Calculated properties

1. monoclinic ordered Ge0.5Si0.5O2 (#14), +2.25% uniaxial strain along [001], other dimensions held: PBE+D3 directional harmonic mean hole mass ⟨1/m_h*⟩⁻¹ 1.361 m_0
2. trigonal ordered Si0.5Ge0.5 (#156), at 4 GPa: GFN1-xTB (tight binding) (remark: doubtful: the gap is so narrow that the bands may be crossed or inverted) calculated bandgap energy 0.1 eV [lab value: Si0.5Ge0.5 (alloy, amorphous): optical gap 1.43 eV (film, hydrogenated a-Si,Ge:H, about 50 at.% Ge, magnetron sputtered, Tauc plot)]
3. tetragonal Cs2HgF4 (#139), -1.5% biaxial strain in the (001) plane: GGA-PBE calculated bandgap energy 1.8 eV
4. rhombohedral Be3MgS2Te2 (#160): GGA-PBE formation energy -0.7 eV per atom
5. orthorhombic ordered TiGa0.5Al0.5 (#65), -0.75% uniaxial strain along [010]: PET-OMat-S (machine-learned potential) average volume per atom 16 Å3/atom
6. monoclinic ordered W0.75Mo0.25Ge0.5Si1.5 (#12), -2% biaxial strain in the (100) plane: PET-OMat-S (machine-learned potential) strain energy E_s 16.17 meV/atom, average in-plane normal stress (+ tensile, − compressive) -9.602 GPa
7. InGaAl2O6 (Cm), -1.5% biaxial strain in the (010) plane: PET-OMat-S (machine-learned potential) strain energy E_s 5.248 meV/atom, average in-plane normal stress (+ tensile, − compressive) -5.044 GPa
8. trigonal InPO4 (#152), +3% shear strain between [1-100] and [11-20]: HSE06@PBE calculated lowest direct band-gap energy E_dir 5.095 eV
9. trigonal ZrPtSe4 (#164), -3% uniaxial strain along [11-20]: PBE+D3(BJ) ⟨ε_⊥⟩ 0.785 %
10. Au2P3 (C2/m): GGA-PBE average volume per atom 20 Å3/atom [lab value: volume 18.77 Å³/atom (diffraction)]
11. Ti2CSn MAX phase (#194), +6.75% shear strain between [0001] and [1-100]: r²SCAN average nearest-neighbor distance 2.304 Å, min. Sn–1NN distance 2.850 Å, longest Sn–X distance (X = first-shell neighbor) 3.171 Å
12. Ag2PbAsI (P3m1): GGA-PBE electron effective mass m* 0.14 m_0
13. MoSeTe, free-standing 2D crystal, +1.2% biaxial strain in its plane: GLLB-SC directional harmonic mean hole mass ⟨1/m_h*⟩⁻¹ 0.586 m_0
14. rhombohedral MgBi2TiS6 (#146): GGA-PBEsol average volume per atom 22 Å3/atom
15. NaGdSSe (R3m): GGA-PBEsol average volume per atom 24 Å3/atom
16. orthorhombic AlB3N4 (#44): rev-vdW-DF2 (remark: doubtful) directional harmonic mean hole mass ⟨1/m_h*⟩⁻¹ 1.061 m_0
17. orthorhombic MgCd2STe2 (#44): LDA bulk modulus B 54 GPa
18. rhombohedral Ca2SrP2O8 (#166), +1.2% uniaxial strain along [0001]: GGA-PBEsol strain energy E_s 0.914 meV/atom, uniaxial stress σ (positive in tension) 2.132 GPa
19. BiTeI, free-standing 2D crystal, +0.75% biaxial strain in its plane: GGA-PBE calculated lowest direct band-gap energy E_dir 1.843 eV
20. rhombohedral Ta3Mo3ZnGe (#146): GGA-PBE formation energy -0.1 eV per atom
21. Mg3Zn3SSe5 (P3m1), on the lattice of Cd3Zn3SSe5: GGA-PBEsol directional harmonic mean hole mass ⟨1/m_h*⟩⁻¹ 0.399 m_0
22. BaCaTi2O6 (P4/mmm), P4/mmm order with 33% unlike pairs: GGA-PBEsol calculated bandgap energy 1.8 eV
23. tetragonal Ta2O5 (#139), at 5 GPa: HSE06@PBE calculated bandgap energy 3.6 eV [lab value: Ta2O5 (phase not stated) at ambient pressure: band gap 4.2 eV (300 K)]
24. orthorhombic ordered PtGe0.5Si0.5 (#31): GGA-PBEsol formation energy -0.6 eV per atom
25. orthorhombic Li4MoCrO8 (#38): GGA-PBEsol calculated bandgap energy 2.7 eV
26. Cd2Mn2PAs (P4mm): GGA-PBE net magnetic moment μ 0.0 μ_B/atom
27. monoclinic SiAl6 (#12), on the lattice of GaAl6: GGA-PBEsol (remark: doubtful: the k-mesh, or the interpolation on it, may be too coarse) DOS within ~0.2 eV of E_F 0.400 states/eV per atom
28. rhombohedral RbSn2P3O12 (#148), +1.6% uniaxial strain along [0001]: GGA-PBEsol electron effective mass m* 0.52 m_0
29. orthorhombic ordered WSe1.5Te0.5 (#44), -3.6% biaxial strain in the (010) plane: PET-OMat-S+D3(BJ) (machine-learned potential) average volume per atom 20 Å3/atom
30. half-Heusler TiCoSb (#216), +2.4% biaxial strain in the (111) plane: GW (G0W0@PBE) calculated bandgap energy 1.3 eV
31. orthorhombic MnCoPdNi (#25), -1% biaxial strain in the (001) plane: GGA-PBE calculated bandgap energy 0.0 eV
32. hexagonal Ru2PdNiSi2 (#187): LDA (remark: doubtful: it includes the strain energy of another functional's geometry) formation energy -0.3 eV per atom